double perovskite Ba2GdSbO6: theory against experiment

Band gap
- calculated, GAM: 2.51 eV
- calculated, DFT-HSE06: 5.63 eV
- calculated, DFT (LDA): 3.57 eV
- calculated, r2SCAN+SOC: 4.60 eV
- calculated, OFR2: 3.94 eV
- calculated, LC-ωPBE: 11.22 eV
- calculated, PBEsol+U+SOC: 3.81 eV
- calculated, PBEsol+SOC: 3.66 eV
- calculated, DFT-r2SCAN: 4.57 eV
- calculated, DFT-PBE: 3.46 eV
- calculated, SCAN+rVV10: 4.40 eV
- calculated, r2SCAN0: 6.84 eV
- calculated, DFT-PBEsol: 3.74 eV
- calculated, PBE0: 5.87 eV
- experiment: 4.46 eV (UV-Vis reflectance)

Density
- calculated, DFT-r2SCAN: 7.04 g/cm³
- calculated, DFT-PBEsol: 7.128 g/cm³
- calculated, DFT-PBE: 6.835 g/cm³
- experiment: 7.054 g/cm³

Lattice constant a
- calculated, PBE+U: 8.57 Å
- calculated, DFT-PBE: 8.579 Å
- calculated, DFT-PBEsol: 8.459 Å
- experiment: 8.488 Å
- experiment: 8.48 Å (300 K, synchrotron powder XRD)
- experiment: 8.475 Å (295 K, powder X-ray Rietveld refinement)